Crystal, Space group, System, Method, Remark, Average volume per atom [Å3/atom], measured
Pd5Ge, "C2/m, #12", -, BLYP, -, 16, -
YInSc2Ga2N6, Cm, -, PBEsol, -, 12, -
Sn2CdPbSe4, "P2/m, #10", -, r2SCAN, -, 27, -
InSbTe3, "P2_1/m, #11", -, MACE-MPA-0 (machine-learned potential), -, 36, -
CdBaTe2, "I-4m2, #119", -, PBEsol, -, 35, -
SnInAuPd2, "P3m1, #156", -, optB88-vdW, -, 20, -
In2GeS, "R-3m, #166", -, PBEsol, -, 22, -
CuMgBa, "P4/nmm, #129", -, PBEsol, -, 28, -
VNaTe3, "C222_1, #20", -, HSE06, doubtful: it relaxed to a cell whose proportions differ from the given one's by over 8%, 31, -
P, "Amm2, #38", "biaxial ε∥ = +2%, (001) plane", rev-vdW-DF2, -, 21, "unstrained P (Cmce): volume = 19.03 Å³/atom (293 K, diffraction)"
SnSi2CGe2, "Imm2, #44", -, r2SCAN, -, 19, -
Pd3Se2, "R32, #155", at 7.5 gigapascals, PBEsol, -, 17, -
Cu2PdFe, "P4mm, #99", uniaxial strain ε = -1% along [100], EAM (force field), -, 13, -
Sn2Pb2HgTe5, "Imm2, #44", -, PBEsol, -, 31, -
VGeO4, "I-4, #82", uniaxial strain ε = -1% along [001], PBEsol, -, 18, -
Na2K2GeO4, "C2/m, #12", -, PET-OMat-S (machine-learned potential), -, 15, -
Ba4SrAu2S8, I4/mmm, -, MACE-MPA-0 (machine-learned potential), -, 28, -
CsH2I, "Pmmn, #59", -, r2SCAN+D3(BJ), -, 31, -
Pt4ScY3, "P4/mmm, #123", -, PBEsol, -, 20, -
Rh3La2Ge, "R-3m, #166", -, vdW-DF2, -, 21, -
In2Te3, "I4_1md, #109", -, PBEsol, -, 41, In2Te3 (F-43m): volume = 35.18 Å³/atom (diffraction)
tetragonal HgCu2I4, -, -, LDA, -, 30, volume = 32.45 Å³/atom (diffraction)
PbGe3, "I-42d, #122", -, HSE06, -, 27, -
Cu3Mg2Si, "R-3m, #166", -, HSE06, -, 14, -